Simulation summary

PBEsol predicts that MoPF6 (space group No. 148) has a net moment of 0.4 μB/atom.
HSE12s predicts that Gd2BiO2 (space group No. 139) (+1% biaxial strain in the (001) plane) has a net moment of 2.8 μB/atom.
optB88-vdW predicts that TaOsAgO6 (space group No. 149) has a net moment of 0.2 μB/atom.
PBEsol predicts that Ag7Ni2 (space group No. 139) (started as Immm) has a net moment of 0.1 μB/atom.
LDA gives a 2D sheet of CuCl2 (copper(II) chloride) (+2.4% uniaxial strain in its plane, at right angles to a shortest lattice vector, other dimensions held) a net moment of 0.0 μB/atom.
rVV10 predicts that VSn2S4Se2 (space group Cm) (spins alternating (010) planes) has a net moment of 0.0 μB/atom.
PBEsol+U predicts that Hf2TiO5 (space group Cmc21) (at 8 GPa) (remark: doubtful: the cells may differ in a second way, such as a distortion that only some of them made, so their differences needn't come from the stated change) has a net moment of 0.2 μB/atom.
Experimentally, unstrained Ni3Al (L12, Pm-3m) has a saturation moment per atom of 0.0575 μB. HSE06 gives gamma′-Ni3Al (space group Pm-3m) (-0.8% uniaxial strain along [111]) a net moment of 0.3 μB/atom.
As measured, UCu2Si2 (I4/mmm) has a net moment of 0.35 μB/atom (at 2 K, by magnetisation measurements, on a single crystal). HSE06 gives UCu2Si2 (space group No. 129) (+3% biaxial strain in the (100) plane) a net moment of 0.4 μB/atom.
r²SCAN gives Au3CoSn3 (space group R-3) a net moment of 0.2 μB/atom.
HSEsol gives Zr2CrMnCo2 (space group No. 63) (+3% biaxial strain in the (100) plane, other dimensions held) a net moment of 1.2 μB/atom.
GAM predicts that Co3CuAl3 (space group No. 160) (+3% uniaxial strain along [0001]) has a net moment of 0.6 μB/atom.
rev-vdW-DF2 predicts that Mn2CoS2O4 (space group No. 8) (-0.8% uniaxial strain along [010]) has a net moment of 0.6 μB/atom.
r²SCAN predicts that CrNiSi (space group No. 62) (spins parallel) has a net moment of 1.2 μB/atom.
HSE12 gives Fe2Sb3 (space group R-3c) a net moment of 1.1 μB/atom.
LDA predicts that V2CoMg (space group No. 216) has a net moment of 0.7 μB/atom.